GGA-PBE gives ZnIn3Al6 (space group P1, #1) (remark: doubtful: the cell and its end members may not have kept one structure) an excess enthalpy over a mechanical mixture of C2/m Zn2Al3 and C2/m In2Al3 of 2.420 meV per atom.

GGA-PBEsol gives a (001)-oriented film of Ti2Zn (~11 Å thick, outermost Ti replaced by Hf) a vacuum work function of 4.32 eV.

GGA-PBE gives a Li dopant on a Ni site (site 2 of 3) in Ni3CuAl4 (space group P4/mmm, #123) (substitution level 1/12) a N(E) within ~0.4 eV of EF of 0.311 states/eV per atom.

revPBE+D3(BJ) predicts that the (11-20) surface plane of CaAl2Ge2 (space group P-3m1, #164) (4.2-Å-thick slab) has a calculated band gap of 0.79 eV.

rVV10 predicts that a sheet of 1T-CrTe2 (space group P-3m1) (3 layers) has a total magnetic moment per atom of 0.82 μ_B/atom.

MACE-MPA-0 (machine-learned potential) predicts that FeTi2S2Se2 (space group C2/m) has an enthalpy of formation of -1.02 eV/atom.

GGA-PBEsol gives the (110) surface plane of HfTiGe2Si2 (space group F222, #22) (10.9-Å-thick slab) a N(E) within ~0.2 eV of EF of 0.508 states/eV per atom.

GGA-PBEsol predicts that W2MoN3 (space group P3m1, #156) has a N(E) within ~0.4 eV of EF of 0.682 states/eV per atom.

GGA-PBE predicts that the (11-20) surface plane of β-nickel(II) sulfide (18.8-Å-thick slab) has a calculated band gap of 0.00 eV. In the lab, bulk NiS (hexagonal NiAs-type, low-temperature phase, P63/mmc) shows a band gap of 0.15 eV (single crystal, optical reflectivity).

GGA-PBE gives the (11-20) surface plane of LiBiO3 (lithium bismuthate) (space group R-3c, #167) (10.9-Å-thick slab) an electron affinity of 7.23 eV.

GGA-PBEsol gives the (001) surface plane of B20 cobalt monosilicide (space group P213, #198) (8.8-Å-thick slab) a vacuum work function of 4.59 eV. Experimentally, CoSi (P213) has a work function of 4.87 eV (polycrystal).

GGA-PBE predicts that a Sn dopant on a Ga site (site 1 of 3) in Ta3Nb3Ga4 (space group Amm2, #38) (dopant: Sn, 12.5%) has an a-axis lattice constant of 3.554 Å, a b-axis lattice constant of 9.857 Å, a c-axis lattice parameter of 9.849 Å, an avg. dopant–NN distance (9 neighbors) of 2.778 Å and a lattice volume change on a per-atom basis of 2.339 %.